At the r2SCAN level, the (20-21) surface of calcium indium phosphide (CaIn2P2) (space group P6_3/mmc) (remark: may be polar) shows a surface energy of 0.84 J m⁻².
At the r2SCAN level, Mo3Ru intermetallic (space group Pm-3n) shows a theoretical bandgap energy of 0.00 eV. In experiments on it, the band gap is 0 eV (A15, a metal, no gap).
At the r2SCAN level, iron boride (FeB) (space group Cmcm) shows a maximum on-site magnetic moment of 1.99 μ_B, a saturation magnetic polarisation Js of 1.39 T, an absolute value of the spin polarization at EF of 48 % and a magnetic energy difference ΔE = E_other − EFM (lowest-energy other order) of 40 meV per magnetic atom. When FeB (Pnma) is measured, the ordered moment is 1.1 μB (for Fe, 4 K, magnetisation) and the net moment is 0.55 μB/atom (from magnetic isotherms, on a polycrystal).
At the the Boltzmann equation for a metal (on r²SCAN's electron-phonon coupling, with PBEsol's spin-orbit correction) level, Hf3C2S (space group P63/mmc) shows an electron MFP at 300 K (r²SCAN, incl. SOC correction if any) of 15.9 nm, a phonon-limited electrical resistivity at 300 K of 21.33 uOhm cm, a 300 K resistivity of 8-nm-wide square nanowires from r2SCAN, corrected for spin-orbit interaction where applicable of 43.4 uOhm cm, a Drude relaxation time at 300 K (r2SCAN, with any spin-orbit correction) of 25.2 fs, a ρ_max/ρ_min over directions (r2SCAN, SOC-corrected where applicable) of 2.06 and a ρph(300 K) along the best-conducting direction (r2SCAN, SOC-corrected where applicable) of 17.66 uOhm cm.